DFT results

isotropic Eliashberg theory in r2SCAN run on ScMoC2 in P63/mmc finished: Tc (iso. Eliashberg, r2SCAN) = 53.9 K
HSE06 run on Cs2Li2HfO4 in P42/mcm finished: formation energy from the elements = -2.10 eV per atom
HSE06+D3 run on GeS2 in Ibam finished: formation energy from the elements = -0.36 eV per atom; vs experiment: GeS2 (P21/c): formation enthalpy -125 kJ/mol (at 298 K, by fluorine bomb calorimetry)
r2SCAN run on chalcopyrite BeSiN2 in I-42d finished: hydrostatic piezoelectric charge coefficient = 0.0 pC/N, largest shear piezoelectric strain constant = 0.4 pC/N, k²_max (thickness-shear mode) = 0.1 %, sensor FOM (clamped thin film) = 1.4 GV/m
r2SCAN run on YBC5 in Amm2, spin-orbit: if heavy finished: ρ(300 K) for 8 nm × 8 nm wire (r2SCAN, SOC-corrected where applicable) = 37.8 μΩ·cm
HSE06 with spin-orbit coupling where it matters, at 300 K run on WMoS4 in P-6m2 finished: m*_DOS,h (HSE06) = 0.67 m0
HSE06 run on Gd2Hf2O7 in Fd-3m finished: calculated smallest direct gap = 5.04 eV
HSE06 run on NaZr2N3 in P-3m1 finished: calculated E_gap = 2.87 eV
r2SCAN run on LiInSi in F-43m finished: modulus of rigidity (G) = 47 GPa, Young's modulus = 109 GPa
r2SCAN+U run on Nd2NiO4 in P42/ncm finished: volume = 13.2 Å^3/atom; vs experiment: volume 12.93 Å³/atom (diffraction)
r2SCAN run on SrOs3RhB4 in P2 finished: density = 11.54 g/cm3, energy above the lowest-energy combination of other phases = 35 meV per atom, cohesive energy = 6.58 eV per atom, total DOS at the Fermi energy = 0.48 per eV per atom
r2SCAN run on Mo2Co in I4/mcm finished: degree of current spin polarization (negative when minority-spin dominated) = 0.00 %, minimum plasma frequency over all directions = 3.28 eV, maximum plasma frequency over all directions = 3.78 eV, ρλ = 12.0 10⁻¹⁶ Ω m², ρ0λ along the optimal transport axis = 10.6 10⁻¹⁶ Ω m², resistivity × electron MFP, worst axis = 12.9 10⁻¹⁶ Ω m²
r2SCAN run on SrB2O4 in Pbca finished: ion-clamped dielectric constant = 2.64, min ω_opt(Γ) = 52 cm^-1, frequency of the highest optical mode at the Γ point (LO–TO splitting included) = 1588 cm^-1
derived from Berry phases for the Born charges (r2SCAN+U) run on Cu2Ti3O8 in C2/m finished: maximum principal-axis Born charge Z* for Ti = 7.29 e
r2SCAN run on Zr4Si7 in P-4m2 finished: volume = 16.9 Å^3/atom
r2SCAN run on KWMo2Te3 in P21/m finished: total magnetic moment per atom = 0.00 μ_B/atom
r2SCAN run on Cu4CdZnO8 in F-43m finished: total magnetic moment per atom = 0.57 μ_B/atom
r2SCAN+rVV10 run on chalcopyrite AgGaTe2(102) surface finished: specific surface energy = 0.43 J/m²
r2SCAN run on W3N(11-23) surface in R-3c finished: electron work function = 4.68 eV
HSE06 run on InGe3Te in P63mc finished: HSE06 hole complexity factor = 3.3, mh* in the lightest direction (HSE06) = 0.09 m0, HSE06-calculated hole mass mh along the highest-mass direction = 0.98 m0, minimum vertical separation between the two highest valence bands near the VBM (HSE06) = 0.18 eV, assured hole Fermi surface complexity factor (HSE06) = 3.3, assured valence-band density of states effective mass at the HSE06 level = 0.51 m0
HSE06 run on YAsO4 in P21/c finished: calculated E_gap = 6.13 eV
r2SCAN run on Cs8Pt in I4/m, (210) surface finished: specific surface energy = 0.08 J/m²
HSEsol run on TlAu2ScCl6 in C2/m finished: total magnetic moment per atom = 0.00 μ_B/atom
r2SCAN run on TiW7 in P4/mmm finished: modulus of rigidity (G) = 134 GPa, Young's modulus = 348 GPa